Simulation summary

Compound; Space group; System; Method; Atomic volume [Å³/atom]; experimental value
Co4NiVS8; R3m; (0001) plane strained biaxially by +2%; PBEsol; 14.5; -
Zr3PtS2Se6; P2/m; -; HSE06+D3; 24.2; -
BaAl4O7; C2/c; +3.6% uniaxial strain parallel to [001]; rigid-ion Morse (force field); 13.4; -
C2F3N; P21/c; under 1.5 GPa pressure; PET-OMat-S+D3(BJ) (machine-learned potential); 13.0; -
Ba2NiAg3Si2; P3m1; -; r2SCAN; 23.9; -
TiNb11; Immm; under 4 GPa pressure; PET-OMat-S (machine-learned potential); 17.8; -
CsBrF6; R-3m; +1.5% uniaxial strain parallel to [0001]; r2SCAN; 18.5; unstrained CsBrF6 (R-3): volume 17.48 Å³/atom (diffraction)
TiNbCo6; Fm-3m; -; PBEsol; 11.2; -
orthorhombic WO3; Pbcn; -; PBEsol; 13.7; WO3 (P21/c): volume 13.22 Å³/atom (diffraction)
CoCr2Se4; C2/m; (001) plane strained biaxially by +3%; PBEsol; 17.8; -
FePt4PdSb; P4/mmm; -; r2SCAN; 16.6; -
KBiHf2O6; Amm2; -; PBEsol; 13.9; -
V2MoO8; C2/m; -; LDA; 12.2; V2MoO8 (Cmm2): volume 13.18 Å³/atom (diffraction)
YAu2GaAl; P4/nmm; -; PBEsol; 19.3; -
Nb2Co7; C2/m; +1.6% biaxial strain in the (100) plane; MACE-MPA-0 (machine-learned potential); 12.4; -
WRu8; I4/mmm; -; BEEF-vdW; 14.2; -